We ran hybrid DFT (HSE06) on the Ta₁₀Ge₇(112̄0) surface (space group P3̄1m) (slab thickness = 7.7 Å) and found that its mean density of states in a window of roughly ±0.2 eV centred on E_F is 0.378 states/eV per atom.
We ran BEEF-vdW on Y₃NiIn₂Ga₃ (space group P6̄2m) and found that its mean density of states in a window of roughly ±0.2 eV centred on E_F is 0.439 states/eV per atom.
We ran hybrid DFT (HSE06) on CoCuO₃ (space group R3̄) and found that its mean density of states in a window of roughly ±0.2 eV centred on E_F is 0.521 states/eV per atom.
When the Mg₃Au₂In(101) surface (space group P4/mmm) (slab thickness = 6.3 Å) is calculated with HSE03+SOC, the mean density of states in a window of roughly ±0.2 eV centred on E_F is 0.422 states/eV per atom.
When a (010) film of Y6C2NTe3 (about 11 Å thick ({11-20} on the underlying hexagonal axes), with S for the outermost Te) is calculated with hybrid DFT (HSE06), the mean density of states in a window of roughly ±0.2 eV centred on E_F is 0.390 states/eV per atom.
When the LaIrSn₃(100) surface (space group I4mm) (slab thickness = 4.8 Å) is calculated with DFT (r2SCAN), the mean density of states in a window of roughly ±0.2 eV centred on E_F is 0.794 states/eV per atom.
When a film, in (100) orientation, of TiCo₂Al (roughly 9 angstroms thick, using the ordered phase's crystallographic axes, outermost aluminum atoms replaced by nickel) is calculated with DFT (r2SCAN) (remark: doubtful: the cells may be in different spin or electronic states, so their differences needn't come from the stated change), the mean density of states in a window of roughly ±0.2 eV centred on E_F is 0.659 states/eV per atom.
When the Y₃Sc₇(010) surface (space group C2/m) (slab thickness = 9.4 Å) is calculated with r2SCAN+rVV10, the mean density of states in a window of roughly ±0.2 eV centred on E_F is 2.439 states/eV per atom.
We ran r2SCAN+SOC on the Cu₃Sn(100) surface (space group I4/mmm) (slab thickness = 7.7 Å) (remark: doubtful) and found that its mean density of states in a window of roughly ±0.2 eV centred on E_F is 0.411 states/eV per atom.
We ran TASK on the Pt₅Al(101̄0) surface (space group P6̄2m) (slab thickness = 16.6 Å) and found that its mean density of states in a window of roughly ±0.2 eV centred on E_F is 0.899 states/eV per atom.
When the LaRhPdIn₂(100) surface (space group P4/nmm) (slab thickness = 6.8 Å) is calculated with DFT (PBEsol), the mean density of states in a window of roughly ±0.2 eV centred on E_F is 0.671 states/eV per atom.
When the (11-20) surface of Au3Ag3In2 (space group P3m1) (4.4 Å film) is calculated with DFT (r2SCAN) (remark: doubtful), the mean density of states in a window of roughly ±0.2 eV centred on E_F is 0.388 states/eV per atom.
When Y₃Ge₂Si₂ (space group C2/m) is calculated with HSEsol, the mean density of states in a window of roughly ±0.2 eV centred on E_F is 0.367 states/eV per atom.
When the SrAl(101̄0) surface (space group P6₃/mmc) (slab thickness = 3.9 Å) is calculated with DFT (PBEsol) (remark: doubtful), the mean density of states in a window of roughly ±0.2 eV centred on E_F is 1.086 states/eV per atom.
We ran DFT (PBEsol) on the (100) surface of Mg3La2Co2 (space group C2/m) (14.9 Å film) and found that its mean density of states in a window of roughly ±0.2 eV centred on E_F is 0.830 states/eV per atom, its DOS spin polarization near E_F is 2.53 % and its maximum atom-resolved spin moment is 0.548 μB.
We ran DFT (PBEsol) on ErTiGe (space group P4/nmm) and found that its mean density of states in a window of roughly ±0.2 eV centred on E_F is 3.030 states/eV per atom, its DOS spin polarization near E_F is -70.26 % and its maximum atom-resolved spin moment is 2.551 μB. Experimentally, it has an ordered moment of 8.6 μB (for Er, 2 K, neutron powder diffraction).
When the CaIn₂Ge₂(112̄0) surface (space group P3̄m1) (slab thickness = 6.6 Å) is calculated with DFT (r2SCAN), the mean density of states in a window of roughly ±0.2 eV centred on E_F is 0.284 states/eV per atom.
When the Ta₃Ru(110) surface (space group Fm3̄m) (slab thickness = 6.8 Å) is calculated with DFT (PBEsol), the mean density of states in a window of roughly ±0.2 eV centred on E_F is 1.073 states/eV per atom.
When CeHg₃ (space group P6₃/mmc) is calculated with DFT-LDA, the mean density of states in a window of roughly ±0.2 eV centred on E_F is 2.923 states/eV per atom, the DOS spin polarization near E_F is 67.55 % and the maximum atom-resolved spin moment is 0.682 μB.
When a film, in (100) orientation, of YTe₂ (~11 Å thick, outermost Te replaced by Se) is calculated with BEEF-vdW (remark: doubtful), the mean density of states in a window of roughly ±0.2 eV centred on E_F is 0.394 states/eV per atom.
When ordered AlP₀.₅As₀.₅ (space group R3̄m) is calculated with r2SCAN+D4, the mean density of states in a window of roughly ±0.2 eV centred on E_F is 0.272 states/eV per atom.
When the (010) surface of La3AuAg3 (space group Imm2) (9.4 Å film) is calculated with r2SCAN+SOC, the mean density of states in a window of roughly ±0.2 eV centred on E_F is 0.998 states/eV per atom.
When Ba3Ca (space group P-6m2) is calculated with vdW-DF3-opt2, the mean density of states in a window of roughly ±0.2 eV centred on E_F is 1.605 states/eV per atom and the mean magnitude of the group velocity on the Fermi surface is 1.828 10⁵ m/s.
We ran optB88-vdW on the Y₇Pt₂Se₂(010) surface (space group Imm2) (slab thickness = 22.6 Å) and found that its mean density of states in a window of roughly ±0.2 eV centred on E_F is 0.945 states/eV per atom.
When the SrCuZn₃(100) surface (space group Cmcm) (slab thickness = 9.0 Å) is calculated with r2SCAN+D3(BJ), the mean density of states in a window of roughly ±0.2 eV centred on E_F is 0.521 states/eV per atom.
When the (010) surface of PtNi2Ag3O6 (space group C2/m) (4.5 Å film) is calculated with DFT (r2SCAN), the mean density of states in a window of roughly ±0.2 eV centred on E_F is 0.578 states/eV per atom, the DOS spin polarization near E_F is 56.76 % and the maximum atom-resolved spin moment is 1.343 μB.
We ran DFT-LDA on the PdAsO₄(110) surface (space group I4₁md) (slab thickness = 9.2 Å) and found that its mean density of states in a window of roughly ±0.2 eV centred on E_F is 0.360 states/eV per atom.
When the (110) surface of Sr2Zn3 (space group Cmce) (7.4 Å film) is calculated with DFT (r2SCAN), the mean density of states in a window of roughly ±0.2 eV centred on E_F is 0.628 states/eV per atom.
When the Mn₂Rh₃Sb(101̄0) surface (space group P3̄m1) (slab thickness = 11.3 Å) is calculated with DFT (r2SCAN), the mean density of states in a window of roughly ±0.2 eV centred on E_F is 0.392 states/eV per atom, the DOS spin polarization near E_F is 13.43 % and the maximum atom-resolved spin moment is 4.219 μB.
When the (11-20) surface of TiCuAl2 (space group R-3m) (7.1 Å film) is calculated with DFT-LDA, the mean density of states in a window of roughly ±0.2 eV centred on E_F is 0.818 states/eV per atom.
We ran DFT (r2SCAN) on AgSn₂Bi (space group Cmcm) and found that its mean density of states in a window of roughly ±0.2 eV centred on E_F is 0.427 states/eV per atom.
When a film, in (100) orientation, of Sc₄Ga₂O (roughly 8 angstroms thick, using the ordered phase's crystallographic axes, outermost scandium atoms replaced by aluminum) is calculated with hybrid DFT (HSE06), the mean density of states in a window of roughly ±0.2 eV centred on E_F is 0.498 states/eV per atom.